Computed values

WMoS2Te2 (P3m1, #156) (under biaxial strain of +4.5% in the (0001) plane) was studied in PBE+D3(BJ), where its minimum optical phonon frequency ω_min at the Γ point (imaginary modes negative) equals 28.13 cm⁻¹.
Within PBE, Pb5STe4 (I4/mmm) is found to have a lattice constant a of 4.583 Å, a c-axis lattice parameter of 32.27 Å, a density ρ of 7.734 g cm⁻³, an average distance from each atom to its closest neighbor of 3.154 Å, a minimum first-shell distance around S of 2.981 Å and a longest S bond length in the first coordination shell of 3.241 Å.
C15 ScAl2 was studied in PBEsol, where its formation enthalpy equals -0.49 eV/atom. As measured, it has a formation enthalpy of -141.6 kJ/mol (reaction calorimetry).
Within LDA, ScAl5N6 (P3m1) (remark: doubtful) is found to have a hole effective mass (harmonic mean over directions) of 1.385 m₀.
PtAgCuAl (Pmmm, #47) was studied in LAK, where its N(E) within ~0.2 eV of E_F equals 0.331 states/eV per atom and its Fermi velocity averaged over the Fermi surface equals 7.974 10⁵ m/s.
V3AlO6 (R3, #146) was studied in MACE-MPA-0 (machine-learned potential) (remark: without LO-TO splitting), where its maximum zone-center phonon frequency (no LO-TO splitting) equals 823 cm⁻¹.
Within GFN1-xTB (tight binding), wurtzite SiGe (P63mc, #186) ((0001) biaxial strain, ε_∥ = +3%, ε_⊥ = 0) is found to have a minimum optical phonon frequency ω_min at the Γ point (imaginary modes negative) of 66.53 cm⁻¹.
HfTiO4 (I41/amd, #141) was studied in PBEsol, where its minimum optical phonon frequency ω_min at the Γ point (imaginary modes negative) equals 106.4 cm⁻¹ and its mean clamped-ion dielectric constant equals 5.019.
Within LAK, a nanosheet of TiSnF8 is found to have an electron affinity of 6.81 eV.
Within PBE, Ba2MnHgS4 (P4/mmm, #123) (applied [100]–[001] shear of +3%) is found to have a N(E) within ~0.2 eV of E_F of 0.240 states/eV per atom, a spin polarization ratio near the Fermi energy of -71.30 %, a max. atomic spin moment m_s of 3.656 μ_B, an energy difference ΔE with respect to the unstrained lattice of 0.269 meV/atom and a shear stress σ_s of 0.099 GPa.
Within PBE, TiWO5 (Amm2, #38) is found to have a lattice constant a of 3.780 Å, a b of 3.814 Å, a c-axis lattice parameter of 12.84 Å, a density ρ of 5.591 g cm⁻³ and an average distance from each atom to its closest neighbor of 1.890 Å.
Within PBEsol, NiAg3 (P4/mmm) (-1.5% uniaxial strain along [110], other dimensions held) (remark: without LO-TO splitting) is found to have a maximum zone-center phonon frequency (no LO-TO splitting) of 229 cm⁻¹.
Within PET-OMAD-S (machine-learned potential), a nanosheet of Nb2SeTe3 (-0.8% uniaxial strain along the shortest lattice vector) is found to have an energy difference ΔE with respect to the unstrained lattice of 0.157 meV/atom and a uniaxial membrane stress (negative in compression) of -0.238 N/m.
CoNi3Ge2Si2 (P4mm) (+0.8% uniaxial strain along [001]) was studied in PBEsol, where its atomic volume equals 12.0 Å³ per atom.
Within PBEsol, pyrite-type OsSe2 (under biaxial strain of -3.6% in the (001) plane) (remark: doubtful) is found to have an energy difference ΔE with respect to the unstrained lattice of 66.85 meV/atom.
Within rev-vdW-DF2, Sn2Si4C3Ge3 (P3m1, #156) (under biaxial strain of +3.6% in the (0001) plane) is found to have a N(E) within ~0.4 eV of E_F of 0.171 states/eV per atom.
Within vdW-DF-cx, KSrHfBiO6 (F-43m) (+1.5% biaxial strain in the (001) plane) is found to have an energy difference ΔE with respect to the unstrained lattice of 6.637 meV/atom and a mean in-plane stress (negative in compression) of 4.732 GPa.
Within PBE, fluorite-type Al2Cu (Fm-3m, #225) (under biaxial strain of -1.5% in the (001) plane) is found to have a N(E) within ~0.2 eV of E_F of 0.284 states/eV per atom, a Fermi velocity averaged over the Fermi surface of 11.24 10⁵ m/s, an energy difference ΔE with respect to the unstrained lattice of 3.898 meV/atom and a mean in-plane stress (negative in compression) of -2.586 GPa.
Rb3ScV2O8 (P-3m1, #164) was studied in PBE+U, where its formation enthalpy equals -2.69 eV/atom.
CsH2SbO4 (P21, #4) (at the lattice parameters of CsH2PO4) was studied in PBE (remark: doubtful), where its average Sb-site bond length (4 nearest neighbors) equals 1.904 Å.
WTiO4 (Cmmm, #65) (under uniaxial strain of +1.6% in the [010] direction) was studied in PBEsol, where its N(E) within ~0.2 eV of E_F equals 0.584 states/eV per atom, its energy difference ΔE with respect to the unstrained lattice equals 3.411 meV/atom and its uniaxial stress (+ tensile, − compressive) equals 6.529 GPa.
TaGe2 (I4/mmm) (+3% uniaxial strain along [100]) was studied in PBEsol, where its atomic volume equals 16.1 Å³ per atom. When unstrained TaGe2 (P6222) is measured, the volume is 15.79 Å³/atom (diffraction).
B2 RuAl (under biaxial strain of +2% in the (111) plane) was studied in r²SCAN, where its atomic volume equals 13.6 Å³ per atom. As measured, unstrained RuAl (Pm-3m) has a volume of 13.39 Å³/atom (diffraction).
Mn6IrPd (P-6m2, #187) was studied in PBE, where its N(E) within ~0.2 eV of E_F equals 0.773 states/eV per atom.